According to PBEsol, 4H-Cu (P63/mmc) (+1% uniaxial strain along [11-20]) has an atomic volume of 11.3 A^3/atom. In the lab, unstrained Cu (Fm-3m) shows a volume of 11.50 Å³/atom (diffraction). According to r²SCAN, Hf2ZrGeO8 (P2/m) (-1.5% biaxial strain in the (001) plane) has an a-axis length of 4.648 Å, a lattice parameter b of 3.110 Å, a unit cell dimension c of 9.647 Å, a mass density of 7.726 g/cm^3, an avg. NN distance r_NN of 1.990 Å and a minimum first-shell coordination distance d_min of Zr of 2.070 Å. According to PBEsol, LiLaIn6 (P4/mmm) (+3% uniaxial strain along [110]) has a D(E) averaged from about 0.2 eV below to about 0.2 eV above E_F of 0.481 states/eV per atom. At the LDA level, fcc Pd shows a D(E) averaged from about 0.2 eV below to about 0.2 eV above E_F of 2.091 states/eV per atom, a Fermi velocity averaged over the Fermi surface of 3.000 10⁵ m/s, an arithmetic mean of the Voigt and Reuss shear moduli of 54.49 GPa, a VRH-averaged elastic modulus E of 151.5 GPa, an elastic tensor component C11 of 267.8 GPa and an elastic tensor component C12 of 211.2 GPa. Experiment gives it a shear modulus of 48 GPa (polycrystal, 298 K), a Young's modulus of 124 GPa (298 K), a C11 of 227.1 GPa (cubic, single crystal) and a C12 of 175.2 GPa (280 K). According to GFN1-xTB (tight binding), cubic diamond (C) (-1% uniaxial strain along [110]) has a computed smallest direct gap of 5.850 eV. In the lab, unstrained C (Fd-3m) shows a smallest direct gap of 7.3 eV (ultraviolet reflectance with Kramers-Kronig analysis). According to PBEsol, a 2D slab of Sb2SeTe2 (-3% biaxial strain in its plane) has a minimum optical phonon frequency ω_min at the Γ point (imaginary modes negative) of 51.62 cm-1. According to r²SCAN, C36 Laves phase NbCo2 (+1.6% uniaxial strain along [1-100]) has a computed bandgap energy of 0.00 eV. Measurements on unstrained NbCo2 (MgCu2 type, Fd-3m) find a band gap of 0 eV (a metal, no gap). According to LDA, Ni2GeSi (P21/m) has a formation energy of -0.42 eV per atom. According to PBEsol, hcp Ti (-0.5% biaxial strain in the (0001) plane) has a D(E) averaged from about 0.2 eV below to about 0.2 eV above E_F of 1.055 states/eV per atom, a Fermi velocity averaged over the Fermi surface of 2.774 10⁵ m/s, an E_strain of 1.132 meV atom⁻¹ and a ⟨σ_∥⟩ (tension positive) of -1.044 GPa. According to r²SCAN, Co3Zn2O8 (P63mc) (+1% biaxial strain in the (0001) plane) has a max. atomic spin moment m_s of 0.694 Bohr magnetons, an E_strain of 2.067 meV atom⁻¹ and a ⟨σ_∥⟩ (tension positive) of 3.424 GPa. At the r²SCAN level, rocksalt GeTe shows a computed bandgap energy of 0.18 eV. When GeTe (distorted rock salt, R3m) is measured, the band gap is 0.6 eV. According to rSCAN, ScTiAl2O6 (P-3m1) has a magnetic moment per atom of 0.10 Bohr magnetons per atom. According to revPBE+D3(BJ), Li2BrCl (Imma) (remark: doubtful: it includes the strain energy of another functional's geometry) has a ΔE relative to the P4/mmm configuration of -2.945 meV atom⁻¹. At the HSE06@PBE level, RbCl (Fm-3m) (on the lattice of KCl) shows a computed smallest direct gap of 6.819 eV. In the lab, unstrained RbCl (rocksalt, Fm-3m) shows a band gap of 8.2 eV (80 K, direct, Γ15(3/2)-Γ1 interband threshold, optical absorption). According to PBE, NdCo9Ga4 (I4/mcm) has a formation energy of -0.23 eV per atom. According to PBE+D3(BJ), LuTe (F-43m) has a formation energy of -0.63 eV per atom. According to r²SCAN, ZnCu2 (I4/mmm) has a minimum optical phonon frequency ω_min at the Γ point (imaginary modes negative) of 187.6 cm-1. At the HSE06 level, InH2F (P4/mmm) shows a computed bandgap energy of 0.00 eV. At the HSE06 level, Cs2NaBiF6 (Fm-3m) shows a computed smallest direct gap of 6.787 eV. According to PET-MAD-S 1.6 (machine-learned potential), Sc2GaN3 (P-3m1) (+2.4% biaxial strain in the (0001) plane) has an E_strain of 18.90 meV atom⁻¹ and a ⟨σ_∥⟩ (tension positive) of 11.37 GPa. According to r2SCAN+D3(BJ), W2Mo2S3Te5 (Pm) (-1.5% uniaxial strain along [100]) has a harmonic average of the effective mass of holes over crystal directions of 2.109 m0, an E_strain of 2.580 meV atom⁻¹ and a uniaxial stress (tension positive) of -2.341 GPa. According to revPBE, Ag5CuGaSn (Pmm2) (at 2.5 GPa) has a D(E) averaged from about 0.2 eV below to about 0.2 eV above E_F of 0.273 states/eV per atom. According to PBE+D3(BJ), Ga2TeSe (R3m) has an avg. NN distance r_NN of 2.512 Å, an a-axis length of 3.936 Å, a unit cell dimension c of 24.16 Å and an average distance from the Ga site to its 4 nearest neighbors of 2.548 Å. At the mBJ level, GeSn5N8 (Pm) (remark: doubtful) shows a harmonic average of the effective mass of holes over crystal directions of 2.331 m0.